Simulation summary

| Compound | Space group | Case | Theory | Remark | Result | experiment |
|---|---|---|---|---|---|---|
| MgAg2Te2 | P-3m1 | - | HSE06 hybrid DFT | - | theoretical E_g^dir 1.425 eV; orientationally averaged effective hole mass (harmonic average) 0.407 m0 | - |
| AgPtPd2 | P4/mmm | - | EAM (force field) | - | c44 76.99 GPa; ν_H 0.366; longitudinal wave speed c_L in a polycrystal 4.222 km/s; polycrystalline transverse sound velocity 1.938 km/s; Debye temperature Θ_D from the average sound velocity 263.6 K | - |
| AuCd-type NbPt | - | - | DFT-LDA | - | DOS within ~0.2 eV of E_F 0.826 states/eV per atom; average v_F 4.181 10⁵ m/s | - |
| Ga3AlN4 | Pm | - | DFT (PBEsol) | - | highest Γ-point phonon frequency of the simulation cell 697.1 cm^-1 | - |
| InGaAl2O6 | R3m | - | DFT (PBEsol) | doubtful | orientationally averaged effective hole mass (harmonic average) 1.653 m0 | - |
| TlCdFI2 | P21/m | on the lattice of TlCdFBr2 | HSE06 hybrid DFT | - | theoretical electronic band gap 2.80 eV | - |
| Sn2PtS3Se3 | P3m1 | - | DFT (PBEsol) | - | theoretical electronic band gap 0.19 eV | - |
| Y2CoPtB | P4/mmm | -1.5% biaxial strain in the (110) plane | DFT (PBEsol) | - | DOS within ~0.2 eV of E_F 0.599 states/eV per atom; energy relative to the unstrained structure 5.312 meV atom⁻¹; average of the two in-plane principal stresses (tension taken as positive) -3.327 GPa | - |
| Ag2Ga2GeO6 | C2/m | 6 GPa | HSE06 hybrid DFT | - | lowest Γ-point phonon frequency excluding acoustic modes (imaginary reported as negative) 53.14 cm^-1 | - |
| LiVF6 | C2/m | - | r2SCAN meta-GGA | - | lowest Γ-point phonon frequency excluding acoustic modes (imaginary reported as negative) -34.94 cm^-1; mean high-frequency relative permittivity 2.426; mean long-wavelength refractive index 1.558 | - |
| Rb2PtC2 | P-3m1 | - | PET-OMAD-S (machine-learned potential) | - | atomic volume 25.6 Å³/atom | volume = 26.08 Å³/atom (diffraction) |
| Cs2CaMnBr6 | P-3m1 | - | r2SCAN meta-GGA | doubtful | orientationally averaged effective hole mass (harmonic average) 2.214 m0 | - |
| Zr4TiIn | P4/mmm | - | OFR2 | - | theoretical electronic band gap 0.00 eV | - |
| D022 TaPd3 | I4/mmm | -1.5% biaxial strain in the (001) plane | HSE06 hybrid DFT | - | lowest Γ-point phonon frequency excluding acoustic modes (imaginary reported as negative) 120.2 cm^-1 | - |
| TiGeO4 | Cmmm | under uniaxial strain of -1.5% in the [001] direction | PET-MAD-S 1.6 (machine-learned potential) | - | average lattice thermal conductivity at 300 K 22.33 W/m·K; mean κ_lat of the monoisotopic crystal at T = 300 K 22.76 W/m·K | - |
| cubic cadmium fluoride | - | - | DFT (PBEsol) | - | atomic volume 13.0 Å³/atom | volume = 13.03 Å³/atom (diffraction) |